Within DFT-r2SCAN, the (101) surface of Nb2RuB2 (space group P4/mnc) (ending in B over Nb) is found to have a directionally averaged tensile surface stress of 3.1 N/m.
Ag1 As1 Pt1 S2(0 0 1) surface (space group #36) (outermost layer S, subsurface S and AgPt, from the bulk band edges) was studied in DFT-r2SCAN, where its ionization energy equals 5.80 eV.
Within DFT-r2SCAN, the (101) surface of SrAl2 (space group Imma) (ending in Sr over 2 Al) is found to have a γ_surf of 0.98 J/m2.
Within r²SCAN with HSE06 band edges, Si on B's site in Ba3Si2B6O16 (space group P-1) (site 2i at 0.32 0.76 0.3) is found to have an E_ZPL (hole capture, initial charge -2) of 6.75 eV, a relaxation energy for hole capture in charge state -2 of 1.09 eV, a mean phonon energy of the q → q + 1 hole-capture transition with q = -2 of 86 meV, a lower limit on the Huang–Rhys factor for hole capture by a center of charge -2 of 12.6, a classical activation energy for non-radiative capture of a hole by the defect with charge -2 of 7.35 eV and a photoluminescence peak energy for radiative recombination of a valence-band hole with the defect in charge state -2 of 5.66 eV.
A Si-on-Hf substitution neighboring a W-on-Hf substitution in m-HfO2 was studied in DFT-HSE06 (remark: some electrons of Si_Hf–W_Hf(-3) may be the host's own; some electrons of Si_Hf(-2) may be the host's own), where its Eb (energy released on pairing) for Si_Hf⁻² + W_Hf⁻¹ → (Si_Hf–W_Hf)⁻³ equals -0.47 eV.
Measurements on BaFeO3 (cubic perovskite, Pm-3m) find a saturation moment per atom of 0.7 μB (powder, in a saturating field, magnetisation). Within DFT-r2SCAN, 6H-BaFeO3 (space group P63/mmc) is found to have a magnetisation μ0M of 0.62 T and a Fermi-level spin polarization of -100 %.
Within r²SCAN+rVV10 with HSE06 band edges, a Se-on-Cl substitution in Ac1 Cl3 (space group #176) (remark: further charges may be stable) is found to have a ZPL energy for electron capture by the 0 charge state of 3.61 eV, a relaxation energy E_rel (electron capture, initial charge 0) of 0.91 eV, a mean phonon energy Eph for capture of an electron by the 0 charge state of 18 meV, a lower bound on the electron–phonon coupling strength (Huang–Rhys S) for electron capture at defect charge 0 of 50.2, a classical barrier for nonradiative electron capture in the 0 charge state of 1.99 eV and a luminescence band maximum for radiative capture of an electron by the defect with charge 0 of 2.70 eV.
ordered Zr0.5Ti0.5N(1 1 0) surface (space group #123) (outermost layer ZrTiN2, subsurface ZrTiN2) was studied in DFT-r2SCAN, where its γ_surf equals 1.45 J/m2.